Within PBE, LaSc₂Al₆ [I4₁/amd] is found to have a formation energy of -0.4 eV per atom.

Within r2SCAN+rVV10, Ni₂FeSe₄ [C2/m] is found to have a magnetic moment of 0.2 μB per atom.

Within r2SCAN, Ba3Gd4O9 [R3] is found to have a magnetic moment of 0.0 μB per atom.

Within r2SCAN+D4, molybdenum(IV) telluride (MoTe₂) [P31m] is found to have a magnetic moment of 0.0 μB per atom.

LiCaClF₂ [P4/nmm] was studied in HSE06, where its computed band gap equals 7.1 eV.

Within r2SCAN, BaRu₂O₆ [Fm3̄m] is found to have a volume of 13 Å³ per atom.

CsNb₂O₄F₃ [Fmm2] was studied in r2SCAN+rVV10, where its magnetic moment equals 0.0 μB per atom.

Within r2SCAN, IrPtB2 [P-6m2] is found to have a volume of 11 Å³ per atom.

Cs2CaBrCl3 [Cmcm] was studied in HSEsol, where its computed least direct gap equals 5.92 eV and its density equals 3.28 g/cm³.

Within G₀W₀@r2SCAN, thoreaulite (SnTa₂O₆) is found to have a computed excess of the least direct gap over the band gap by G0W0, before the exciton of 0.03 eV.

MnCuAs [P-62m] was studied in r2SCAN, where its largest atomic moment equals 4.08 μB, its magnetisation equals 0.00 T, its size of the spin polarisation at Fermi level equals 0.0 % and its lead of parallel spins over the best other order equals -227 meV per magnetic atom. In the lab, MnCuAs (Pnma) shows an ordered moment of 4.3 μB (for Mn, give or take 0.2, at 6 K, by neutron diffraction, on a single crystal of Cu₀.₉₈Mn₀.₉₆As).

Within r2SCAN+U, Ba2ScPaO6 [Fm-3m] (no spin) is found to have a volume of 16 Å³ per atom.

Within r2SCAN+rVV10, LiAuI₂ [P4̄2m] is found to have a magnetic moment of 0.0 μB per atom.

Ta3VC3 [R3m] was studied in r2SCAN+rVV10, where its density equals 12.84 g/cm³, its energy above competing phases equals 37 meV/atom, its cohesive energy equals 8.27 eV/atom and its states at Fermi level equals 0.28 per eV per atom.

Within r2SCAN, cadmium aluminum selenide (CdAl₂Se₄) [Pmm2] is found to have a computed band gap of 1.4 eV. Experimentally, CdAl2Se4 (I-4) has a band gap of 3.08 eV (13 K, optical energy gap).

Within HSE06, TlC₁₉F₅ [P3] is found to have a computed least direct gap of 0.09 eV.

Within r2SCAN+rVV10 with independent particles and G0W0's gap, where absorption reaches 1 per μm, Lu2CdSe4 [Fd-3m] (gap: G0W0, wavelength: 589, thickness: 500) is found to have a photon energy at which absorption reaches 1 per μm of 2.09 eV.

Within HSE06, RbAuSe₂ [Pmmm] is found to have a volume of 33 Å³ per atom.

fluorite-type lead(IV) oxide was studied in PBE, where its computed band gap equals 0.0 eV. In experiments on PbO2 (β, P42/mnm), the optical gap is 1.7 eV.

1T-NiTe2 [P-3m1] was studied in r2SCAN+rVV10, where its magnetic moment equals 0.0 μB per atom.

Within r2SCAN+rVV10, W₂TeCl₅ [C2/m] is found to have a density of 5.46 g/cm³, an energy above competing phases of 70 meV/atom and a cohesive energy of 4.06 eV/atom.

PdSe₂Br₆ [P1̄] was studied in r2SCAN+rVV10, where its density equals 4.55 g/cm³, its energy above competing phases equals 5 meV/atom and its cohesive energy equals 2.32 eV/atom.

KRuO₃ [R3̄] was studied in r2SCAN, where its density equals 4.29 g/cm³, its energy above competing phases equals 13 meV/atom and its cohesive energy equals 4.53 eV/atom.

Within PBE, YIr₂Si₂ [P4/nmm] is found to have a magnetic moment of 0.0 μB per atom.

Within r2SCAN, Tl₂CrVCl₆ [C2] is found to have a computed band gap of 1.1 eV.

Within r2SCAN, Ni₄BeAs [P4/nmm] is found to have a volume of 10 Å³ per atom.

Ca₄Ru₈B₇ [Pm] (no spin) was studied in r2SCAN, where its formation energy equals -0.3 eV per atom.

Within r2SCAN, double perovskite Sr₂FeIrO₆ [C2/m] is found to have a largest atomic moment of 3.81 μB, a magnetisation of 0.67 T, a size of the spin polarisation at Fermi level of 100 % and a lead of parallel spins over the best other order of 26 meV per magnetic atom.

LiAuS₂ [P4₂/mmc] was studied in r2SCAN, where its formation energy equals -0.6 eV per atom.

Sr₂CaMgSi₂ [Pccm] was studied in r2SCAN, where its density equals 2.87 g/cm³, its energy above competing phases equals 49 meV/atom and its cohesive energy equals 3.25 eV/atom.

Within r2SCAN+U, MgNiMnO₄ [P4₁22] (element: Mg) is found to have an energy above rivals once emptied of Mg of 166 meV per atom.

Within an optimally tuned hybrid (PBE-based, with a spin-orbit correction), chalcopyrite silver aluminum diselenide [I4̄2d] is found to have a computed excess of the least direct gap over the band gap, by the optimally tuned hybrid of 0.00 eV.